Crystal, Space group, Case, Method, Remark, Result, observed
LaMnAl3, R-3m, "Co substituting for Mn, 1 in 7", DFT (PBEsol), -, substitutional energy -0.71 eV, -
CoCu4, -, "(0001) film, about 10 Å thick ({111} on the underlying cubic axes)", HSE03, -, WF 4.70 eV, -
Ni₉CoMn₂, P4/mmm, -, DFT (r2SCAN), -, a 3.519 Å; unit cell dimension c 10.64 Å, -
Nb₂SnBaO₈, C2/m, "(1 0 0) surface plane, thickness t = 9.0 Å", DFT (PBEsol), -, E_vac − E_CBM 4.43 eV, -
wolframite-type MoMgO₄, P2/c, "point defect Cr_Mo, substituted fraction x = 1/4", hybrid DFT (HSE06), doubtful, substitutional energy 3.51 eV, -
CaY2O4, Fd-3m, "Pb substituting for Y, 1 in 16", optB88-vdW, -, net magnetic moment of the simulation cell (spin only) 1 μ_B; maximum local spin moment 0.218 μ_B, -
Rh₂BaF₁₂, P1̄, "neutral point defect V_Rh, 30-atom host supercell", PBE0-1/3, doubtful, theoretical largest gap near E_F 1.865 eV, -
VHf₂CN₂, P3m1, "(112̄0) surface plane, thickness t = 4.7 Å", hybrid DFT (HSE06), doubtful: it includes the strain energy of another functional's geometry, surface energy γ 3.08 J m-2, -
CdTe, Pnma, "(0 0 1) surface plane, thickness t = 15.3 Å", PBEsol+D3(BJ), -, theoretical min. direct gap 1.176 eV, bulk CdTe (F-43m): band gap = 1.44 eV
MoVTa₄, I4/mmm, -, DFT (PBEsol), -, isotropic aggregate V_P 4.583 km s⁻¹; polycrystalline transverse sound velocity 2.168 km s⁻¹; θ_D from elastic constants 285.4 K, -
Bi₂CdCa₂, Cmc2₁, "(1 0 0) surface plane, thickness t = 9.5 Å", DFT (PBEsol), -, valence band maximum below the vacuum level 3.90 eV, -
MnNb₂Ta₂, I4/mmm, -, SCAN, -, "near-Fermi-level density of states (DOS, window half-width ≈ 0.4 eV) 0.831 states/eV per atom", -
Bi₃SeS₃, P2₁/m, "(0 1 0) surface plane, thickness t = 9.6 Å", DFT (PBEsol), -, surface energy γ 0.31 J m-2, -
Be2H3BO5, P1, "sheet, 1 layer", DFT (LDA), doubtful, E_vac − E_CBM 1.17 eV, -
Ni₆PdPt₅, Immm, -, DFT (r2SCAN), -, magnetic moment 0.64 μ_B/atom, -
Sn₂Ti₂TaSe₁₀, P3m1, -, r²SCAN+D3(BJ)-ATM+SOC, -, "near-Fermi-level density of states (DOS, window half-width ≈ 0.4 eV) 0.295 states/eV per atom", -
ScSmGe, I4/mmm, -, DFT (PBEsol), -, a 4.277 Å; unit cell dimension c 15.77 Å; calculated density 6.169 g/cm^3; mean nearest-neighbour (NN) spacing 2.964 Å; shortest interatomic distance 2.872 Å, -
spinel In₂MgSe₄, -, "neutral point defect In_Mg, 28-atom host supercell", DFT (r2SCAN), -, average outward breathing displacement of the defect's nearest neighbours 0.032 Å; maximum displacement of a host atom from its unrelaxed position 0.066 Å, -
RuLa₂LiO₆, C2/m, "point defect Co_Ru, substituted fraction x = 1/4", DFT (r2SCAN), not the ground state, a 9.541 Å; unit cell dimension b 5.462 Å; unit cell dimension c 5.575 Å; mean dopant–neighbour distance over the 6 closest atoms 1.871 Å; change in cell volume per atom -2.235 %, -
CuAu₂, I4/mmm, "point defect Ni_Au, substituted fraction x = 1/18", DFT (r2SCAN), "doubtful: the cells may differ in a second way, such as a distortion that only some of them made, so their differences needn't come from the stated change", "near-Fermi-level density of states (DOS, window half-width ≈ 0.4 eV) 0.290 states/eV per atom", -
NiSn₂F₆, P3̄, "(101̄0) surface plane, thickness t = 20.3 Å", hybrid DFT (HSE06), -, maximum local spin moment 1.802 μ_B, -
TaHfSe, P4/nmm, "point defect Mo_Ta, substituted fraction x = 1/8", rVV10, -, substitutional energy -0.08 eV, -
Ti₂LaBaN₅, P4/mmm, -, TASK, -, "near-Fermi-level density of states (DOS, window half-width ≈ 0.4 eV) 0.472 states/eV per atom", -
La3Rh2Pt7, C2/m, "neutral Xe interstitial, 36-atom cell", DFT (PBEsol), -, "near-Fermi-level density of states (DOS, window half-width ≈ 0.4 eV) 0.738 states/eV per atom", -